DFT (PBEsol) predicts that Ti3WAu2 [P4/mmm] has a softest optical mode frequency at q = 0 (negative if unstable) of 61.83 cm⁻¹. r2SCAN meta-GGA predicts that Ba2Cu3AgO4 [C2/m] (+1% strain applied along the [010] axis) has a softest optical mode frequency at q = 0 (negative if unstable) of 29.18 cm⁻¹, a direction-averaged optical dielectric constant of 5.489 and a long-wavelength index of refraction (isotropic average) of 2.343. r2SCAN meta-GGA predicts that Cu2GaScS4 [I-42m] has a softest optical mode frequency at q = 0 (negative if unstable) of 74.79 cm⁻¹, a direction-averaged optical dielectric constant of 7.367 and a long-wavelength index of refraction (isotropic average) of 2.714. DFT (PBEsol) gives YPb2SbO6 [C2/m] (+1.5% shear strain between [001] and [010]) a softest optical mode frequency at q = 0 (negative if unstable) of -31.11 cm⁻¹. MACE-MPA-0+D3(BJ) (machine-learned potential) gives KTlO [R-3m] a softest optical mode frequency at q = 0 (negative if unstable) of 25.50 cm⁻¹. DFT (PBEsol) gives Sc2InAl2N5 [R-3m] a softest optical mode frequency at q = 0 (negative if unstable) of 99.44 cm⁻¹, a direction-averaged optical dielectric constant of 8.565, an orientation-averaged phonon thermal conductivity at 300 K of 10.88 W m-1 K-1, a lattice thermal conductivity κ_⊥ (normal to c) at 300 K of 13.25 W m-1 K-1, a c-axis component of the lattice thermal conductivity tensor at 300 K of 6.120 W m-1 K-1 and an isotropic average of the lattice thermal conductivity tensor at 300 K in the absence of isotopic disorder of 10.88 W m-1 K-1. DFT (PBEsol) predicts that CrMo3Ru2 [R-3m] (-2.4% biaxial strain in the (11-20) plane) has a softest optical mode frequency at q = 0 (negative if unstable) of 56.46 cm⁻¹. DFT (PBEsol) predicts that InVO4-V (+0.75% biaxial strain parallel to (100)) has a softest optical mode frequency at q = 0 (negative if unstable) of 91.43 cm⁻¹, a direction-averaged optical dielectric constant of 6.951 and a long-wavelength index of refraction (isotropic average) of 2.637. PET-OMat-S (machine-learned potential) gives MgVO3 [Cmcm] a softest optical mode frequency at q = 0 (negative if unstable) of 88.84 cm⁻¹. DFT (PBEsol) predicts that LaCo2B2 [I4/mmm] has a softest optical mode frequency at q = 0 (negative if unstable) of 126.3 cm⁻¹, a ρ_ab (phonon-limited, 300 K) of 24.92 μΩ cm, a 300 K lattice-scattering resistivity along c of 15.23 μΩ cm, a λ_e-ph of 0.322 and an electronic MFP λ_e (T = 300 K) of 7.257 nm. Measurements on it find a resistivity of 70 μΩ cm (polycrystal, 300 K, DC four-probe). Stillinger-Weber (force field) gives HgZn3SSe3 [P3m1] a softest optical mode frequency at q = 0 (negative if unstable) of 42.78 cm⁻¹. DFT (PBEsol) predicts that CsGeTeS2 [P1] has a softest optical mode frequency at q = 0 (negative if unstable) of 31.95 cm⁻¹. rVV10 gives Cd6TeS5 [Cm] a softest optical mode frequency at q = 0 (negative if unstable) of 17.02 cm⁻¹. MACE-MPA-0 (machine-learned potential) gives CsPbSbBr6 [P312] a softest optical mode frequency at q = 0 (negative if unstable) of 13.34 cm⁻¹. HSE06 hybrid DFT predicts that CaCu2Sn2 [C2/m] (-0.5% strain applied along the [001] axis) has a softest optical mode frequency at q = 0 (negative if unstable) of 96.91 cm⁻¹. r2SCAN meta-GGA predicts that La6Cu2SiGeSe14 [P3] has a softest optical mode frequency at q = 0 (negative if unstable) of 42.71 cm⁻¹. DFT-LDA predicts that AlSb [P63/mmc] ((0001) plane strained biaxially by +2%, remaining dimensions unchanged) has a softest optical mode frequency at q = 0 (negative if unstable) of 98.81 cm⁻¹. rVV10 predicts that rhombohedral Bi2Se3 [R-3m] has a softest optical mode frequency at q = 0 (negative if unstable) of 39.59 cm⁻¹. DFT (PBEsol) predicts that Ta2Si3C5 [P3m1] (-1.5% strain applied along the [0001] axis) has a softest optical mode frequency at q = 0 (negative if unstable) of 58.69 cm⁻¹. r2SCAN meta-GGA gives zinc-blende SiGe [F-43m] (+1.5% uniaxial strain along [110]) a softest optical mode frequency at q = 0 (negative if unstable) of 407.7 cm⁻¹. PET-OMat-S (machine-learned potential) predicts that Y2PdCdAl4 [Amm2] has a softest optical mode frequency at q = 0 (negative if unstable) of 51.67 cm⁻¹. DFT (PBEsol) predicts that Sc2AgCu [Cmcm] has a softest optical mode frequency at q = 0 (negative if unstable) of 35.21 cm⁻¹, a λ_e-ph of 0.400 and an electronic MFP λ_e (T = 300 K) of 4.464 nm. rVV10 predicts that VSTe [P3m1] (same cell size and shape as SnSTe) has a softest optical mode frequency at q = 0 (negative if unstable) of 12.39 cm⁻¹. MACE-MPA-0 (machine-learned potential) predicts that Pd2In3 [P-3m1] (-1.2% strain applied along the [0001] axis) has a softest optical mode frequency at q = 0 (negative if unstable) of 77.89 cm⁻¹. BEEF-vdW gives D022 TaNi3 [I4/mmm] (-1.2% biaxial strain in the (001) plane) a softest optical mode frequency at q = 0 (negative if unstable) of 154.5 cm⁻¹. HSE06 hybrid DFT predicts that CuSO4 [I-4] (remark: doubtful: the cells may be in different spin or electronic states, so their differences needn't come from the stated change) has a softest optical mode frequency at q = 0 (negative if unstable) of 115.0 cm⁻¹. SevenNet-l3i5 (machine-learned potential) predicts that TiIrGe [P-6m2] has a softest optical mode frequency at q = 0 (negative if unstable) of -84.49 cm⁻¹. HSE06 hybrid DFT predicts that TiPd2 [I4/mmm] (ε = -3% along [001], all other strain components zero) has a softest optical mode frequency at q = 0 (negative if unstable) of 152.5 cm⁻¹. r2SCAN meta-GGA gives CuAuCdSnTe4 [I-4] a softest optical mode frequency at q = 0 (negative if unstable) of 25.51 cm⁻¹. DFT (PBEsol) predicts that TaNb4VC3 [P3m1] has a softest optical mode frequency at q = 0 (negative if unstable) of 46.56 cm⁻¹. r2SCAN meta-GGA predicts that Zn2SiO4 [Imma] has a softest optical mode frequency at q = 0 (negative if unstable) of 100.7 cm⁻¹. DFT (PBEsol) gives Be4Zn2S3Se3 [P3m1] a softest optical mode frequency at q = 0 (negative if unstable) of 46.25 cm⁻¹, a direction-averaged optical dielectric constant of 6.042, a long-wavelength index of refraction (isotropic average) of 2.458 and a linear birefringence (e-ray index minus o-ray index) of 0.057.